1. (010) GeSiO₄ surface (P2₁/c, #14), 8.7 Å slab: r2SCAN electron affinity 5.5 eV
2. Mg₃PAs (Pmm2, #25): PBEsol lattice constant a 4.231 Å, lattice constant b 4.334 Å, lattice constant c 6.199 Å
3. M-YTaO4 (C2/c): HSE06@PBE computed band gap 5.9 eV; vs lab value: band gap 5.0 eV (transmittance)
4. TaNb (Pm3̄m, #221): PBEsol volume 18 Å³/atom